Computed values

According to GGA-PBEsol, fluorite-type cobalt disilicide [#225] (under biaxial strain of +1% in the (001) plane) has a mean atomic volume of 12.7 Å^3/atom. Experimentally, unstrained CoSi2 (Fm-3m) has a volume of 12.87 Å³/atom (diffraction).
At the r2SCAN+rVV10 level, CdI2-type rhodium ditelluride shows an average DOS within approximately ±0.2 eV of the Fermi level of 0.537 states/eV per atom and a mean Fermi velocity ⟨vF⟩ of 6.170 10⁵ m/s.